Computed values

Within DFT (PBE), Na2VAlO4 (space group C2/m) ((010)-layered antiferromagnetic order) is found to have a net moment of 0.0 μB per atom.
A sheet of Nb2SeTe3 (+0.8% uniaxial strain along a shortest lattice vector) was studied in DFT-LDA, where its density of states within about 0.2 eV of the Fermi level equals 0.906 states/eV per atom.
Within GLLB-SC, HfCl4 (space group P2/c) is found to have a mean electron mass of 2.49 electron masses.
MgZnSe2 (space group P6_3mc) ((0001) in-plane biaxial strain of +1.2%) was studied in DFT-LDA, where its lattice constant a equals 4.091 Å, its lattice constant c equals 13.16 Å, its density equals 4.311 g/cm³, its mean distance to the nearest neighbour equals 2.458 Å, its shortest distance from Se to its first shell of neighbours equals 2.420 Å and its longest distance from Se to its first shell of neighbours equals 2.557 Å.
As measured, unstrained FeB (Pnma) has an ordered moment of 1.1 μB (for Fe, 4 K, magnetisation). Within DFT (PBE), β-FeB ((100) in-plane biaxial strain of +1.2%) is found to have a density of states within about 0.2 eV of the Fermi level of 0.832 states/eV per atom, a spin polarisation near the Fermi level of -72.99 %, a largest spin moment on one atom of 1.208 μB, an energy relative to the unstrained cell of 2.955 meV/atom and a mean in-plane stress, positive in tension of 4.905 GPa.
Within r2SCAN meta-GGA, CdSnSiGeO7 (space group P1) (+1.2% axial strain in the [010] direction) is found to have a longest distance from O to its first shell of neighbours of 1.766 Å and a mean transverse strain of -0.443 %.
CaCdF4 (space group P4/mmm) ((100) in-plane biaxial strain of -1.6%) was studied in MS2, where its hole mass (harmonic mean over directions) equals 2.027 m_e.
Within DFT (PBEsol), Na2FCl (space group R-3m) is found to have a lattice constant a of 3.621 Å, a lattice constant c of 17.90 Å, a density of 2.461 g/cm³ and a mean distance to the nearest neighbour of 2.508 Å.
Within DFT (PBE), WNbCN (space group R3m) is found to have a density of 11.52 g/cm³, a mean distance to the nearest neighbour of 2.160 Å, a lattice constant a of 3.148 Å, a lattice constant c of 15.25 Å and a mean distance from the W site to its 6 nearest neighbours of 2.216 Å.
In experiments on unstrained AlAs (F-43m), the volume is 22.67 Å³/atom (diffraction). Within DFT (PBE), zinc-blende AlAs (space group F-43m) (+1.5% axial strain in the [001] direction) is found to have a volume of 24 Å³ per atom.
PdNiSi (space group P-62m) was studied in r2SCAN meta-GGA, where its energy of formation equals -0.6 eV per atom.
PtNi3GeSi3 (space group Pm) ([010], [100] shear strain component = +1.5%) was studied in DFT (PBE), where its density of states within about 0.2 eV of the Fermi level equals 0.336 states/eV per atom, its energy relative to the unstrained cell equals 0.998 meV/atom and its shear stress equals 1.566 GPa.
Within HSE06@PBE, a 2D form of SnSb2S2Te2 (+1% in-plane biaxial strain) (remark: doubtful: the k-points may have missed a band edge, or a crossing of bands) is found to have an ionization potential of 5.4 eV.
Y3ScO6 (space group R3) was studied in PW91 (remark: doubtful: it includes the strain energy of another functional's geometry), where its energy of formation equals -3.6 eV per atom.
When CoGa (Pm-3m) is measured, the volume is 11.92 Å³/atom (diffraction). B2 CoGa was studied in DFT (PBEsol), where its volume equals 11 Å³ per atom.
Within DFT-LDA, NaBr2F (space group P4/mmm) is found to have a volume of 22 Å³ per atom.
Within DFT (PBEsol), AuCuGa4 (space group Pmn21) (remark: doubtful: the result may have an error that comes from the set-up or the analysis) is found to have a mean distance from the Cu site to its 9 nearest neighbours of 2.642 Å.
SnSi3Ge4 (space group Cm) (Cm order with 46% unlike pairs) was studied in MACE-MPA-0 (machine-learned potential), where its energy of formation equals 0.1 eV per atom.
Experiment gives unstrained MoN (P63mc) a volume of 10.01 Å³/atom (diffraction). Within SevenNet-l3i5 (machine-learned potential), NiAs-type MoN ((10-10) in-plane biaxial strain of +2.25%) is found to have a volume of 10 Å³ per atom.
Within rSCAN, Ir2PtRuSi4 (space group Pm) is found to have a density of states within about 0.2 eV of the Fermi level of 0.309 states/eV per atom.
MgAl2SnO6 (space group R32) (under an applied pressure of 12 GPa) was studied in DFT (PBEsol), where its mean electron mass equals 0.34 electron masses.
Within DFT (PBE), SnCSi6 (space group P-42m) is found to have a density of 3.270 g/cm³, a mean distance to the nearest neighbour of 2.175 Å, a lattice constant a of 5.378 Å, a lattice constant c of 5.254 Å and a mean distance from the C site to its 4 nearest neighbours of 2.027 Å.
spinel CdGa2O4 was studied in DFT (PBEsol), where its mean electron mass equals 0.19 electron masses.
Ga2S2Se (space group P-3m1) (under an applied pressure of 4 GPa) was studied in PBE+D3(BJ), where its density of states within about 0.2 eV of the Fermi level equals 0.416 states/eV per atom.